compound  space group  system  lab value  method  remark  highest zone-center phonon [cm⁻¹]
Li4AsI  I4/mmm  -  -  LDA  without LO-TO splitting  381
gamma-CuTi  -  P = 1.5 GPa  -  PET-MAD-S 1.6 (machine-learned potential)  without LO-TO splitting  309
cubic ZnAgIn2  Fm-3m  -  -  PBE  without LO-TO splitting  90
tetragonal AlInPSb  P-4m2  -  -  PBEsol  without LO-TO splitting  371
tetragonal LiOH  P4/nmm  under uniaxial strain of -0.8% in the [110] direction  unstrained LiOH (P4/nmm): highest zone-centre phonon = 3678 cm⁻¹ (powder, infrared absorption)  PBE+D3(BJ)  without LO-TO splitting  3783
trigonal InZr2Se3  P-3m1  -  -  PET-OMat-S (machine-learned potential)  without LO-TO splitting  241
cubic AuPd3  Pm-3m  constrained to the Ag3Au lattice  -  EAM (force field)  without LO-TO splitting  143
cubic HfCaO3  -  -  -  AM05  without LO-TO splitting  628